First-principles data

Compound, Symmetry, Functional, Volume [Å³ per atom], experiment
Al₂In₄N₄AsP, Cm, r²SCAN, 17.2, -
zirconium monosulfide, P6₃/mmc, GGA-PBEsol, 17.1, ZrS (P4/nmm): volume 19.88 Å³/atom (diffraction)